Within r2SCAN, CaAs4 [P21/c, no. 14] is found to have an orientationally averaged effective hole mass (harmonic average) of 0.666 m_e, a Voigt–Reuss–Hill shear modulus of 18.60 GPa, an E_Hill of 48.63 GPa, a ν_H of 0.307 and a longitudinal wave speed c_L in a polycrystal of 4.021 km/s.
Within HSE06, IrCu15 [P-6m2, no. 187] is found to have a formation energy from the elements of 0.04 eV atom⁻¹.
calcium thiogallate (CaGa2S4) [I4/m, no. 87] was studied in PBEsol, where its lowest optical-branch frequency at the BZ center (negative for an imaginary mode) equals -83.15 cm-1.
vanadium ditelluride (VTe2) [P63mc, no. 186] was studied in TPSS, where its electronic density of states near the Fermi level (within about 0.2 eV) equals 0.842 states/eV per atom, its spin polarization around the Fermi energy equals 72.85 % and its largest local magnetic moment (spin contribution) equals 1.320 μ_B.
ZrPtNi3Pd [R3m, no. 160] was studied in LDA, where its electronic density of states near the Fermi level (within about 0.4 eV) equals 1.088 states/eV per atom.
Rb5AgAs2 [R-3m] was studied in WC, where its C13 equals 6.09 GPa, its C33 equals 42.13 GPa, its C44 equals 4.08 GPa, its ν_H equals 0.321, its longitudinal wave speed c_L in a polycrystal equals 2.666 km/s and its isotropic aggregate V_S equals 1.369 km/s.
Within r2SCAN, CaBiSe2Br [C2/m, no. 12] (-0.75% biaxial strain in the (001) plane) is found to have an orientationally averaged effective hole mass (harmonic average) of 1.758 m_e, an energy difference ΔE with respect to the unstrained lattice of 0.793 meV per atom and a mean in-plane normal stress in the tension-positive convention of -0.509 GPa.
Sr2CoPd3Ga4 [P-4m2, no. 115] was studied in PBEsol+SOC, where its electronic density of states near the Fermi level (within about 0.2 eV) equals 0.589 states/eV per atom, its largest local magnetic moment (spin contribution) equals 0.740 μ_B and its maximum on-site orbital magnetic moment (absolute value) equals 0.057 μ_B.
Within CHGNet 0.3.0 (machine-learned potential), Li4CrFe3O8 [P2/m] (-1.6% biaxial strain in the (001) plane) is found to have an energy difference ΔE with respect to the unstrained lattice of 3.744 meV per atom and a mean in-plane normal stress in the tension-positive convention of -4.008 GPa.
Within WC, ZrNbC2 [P-6m2] (at 5 GPa) is found to have a calculated band gap of 0.00 eV.
Within PET-MAD-S 1.6 (machine-learned potential), Y3RuPb3Ge2 [P-62m, no. 189] is found to have a volume per atom of 23.6 Å³ per atom.
In experiments on unstrained ScCuO2 (3-layer polytype, R-3m), the optical gap is 3.88 eV (powder, UV-vis absorption spectra). delafossite ScCuO2 [R-3m, no. 166] (+4.5% biaxial strain in the (0001) plane, other dimensions held) was studied in B1WC, where its calculated lowest direct bandgap equals 3.673 eV.
C3H6N8O [P21/c, no. 14] was studied in PET-OMat-S+D3(BJ) (machine-learned potential), where its lowest optical-branch frequency at the BZ center (negative for an imaginary mode) equals 48.20 cm-1.
SiCl3 [R-3, no. 148] was studied in HSE06+BSE, where its lowest direct exciton binding energy equals 2.072 eV, its excitation energy of the lowest-lying bright excitonic state equals 4.446 eV and its RI at 589 nm (incl. excitons) equals 1.754.
Within PBEsol, MgZnSe2 [P-6m2] (+3% uniaxial strain along [0001]) is found to have a volume per atom of 23.6 Å³ per atom.
Within PBEsol, YNi4Si6 [I-42m, no. 121] is found to have a calculated band gap of 0.00 eV.
BaPbBr [R-3m, no. 166] was studied in SevenNet-0+D3(BJ) (machine-learned potential), where its incompressibility equals 27 GPa.
Within PBEsol+DMFT, Li2MnSiSe4 [I-42m, no. 121] is found to have a largest long-lived d-shell local moment in the paramagnetic state of 4.829 μ_B and a max. d-shell μ_inst of 4.847 μ_B.
Within r2SCAN+D3(BJ), C4Br4S3 [P-1] is found to have a static ε_r of 4.5.
Within r2SCAN, Os4Si3Ge3 [C222, no. 21] is found to have an orientationally averaged effective hole mass (harmonic average) of 0.260 m_e.
Measurements on P (black phosphorus, orthorhombic, Cmce) find a band gap of 0.34 eV (direct, approximate). phosphorus (P) [R-3m, no. 166] was studied in LDA, where its calculated band gap equals 0.00 eV.
Mn7CuN2 [P4/mmm, no. 123] was studied in MACE-MPA-0 (machine-learned potential), where its volume per atom equals 10.7 Å³ per atom.
VCu3 [Fm-3m, no. 225] was studied in N12, where its volume per atom equals 12.0 Å³ per atom.
Within MACE-MPA-0 (machine-learned potential), LaMnIrP2 [F222] is found to have a volume per atom of 16.7 Å³ per atom.
As measured, Sr3Al2O6 (Pa-3) has a band gap of 6.3 eV. Within DD-r2SCANH, tristrontium aluminate (Sr3Al2O6) [R-3c, no. 167] is found to have a calculated band gap of 5.57 eV.
Al3BAs4 [Cm, no. 8] was studied in AM05, where its volume per atom equals 20.5 Å³ per atom.
Within SevenNet-0 (machine-learned potential), Co3Pd5 [Pmm2, no. 25] is found to have a volume per atom of 14.1 Å³ per atom.
LuVPO [Pmma, no. 51] (+2% biaxial strain in the (100) plane, other dimensions held) was studied in HSEsol, where its magnetization M equals 0.00 μ_B/atom.
Within PBEsol, AlGaNb2O8 [Cm] (+1% uniaxial strain along [001], other dimensions held) is found to have a calculated band gap of 3.48 eV.
NiPd3Te6 [R3m, no. 160] was studied in MACE-MPA-0 (machine-learned potential), where its formation energy from the elements equals -0.31 eV atom⁻¹.
Hf5Se9Te [P3m1, no. 156] was studied in HSE06+D3(BJ), where its calculated band gap equals 0.00 eV.
AgNCO [P21/m] (at 4.5 GPa) was studied in r2SCAN+D3(BJ), where its conduction-band effective mass equals 1.45 m_e.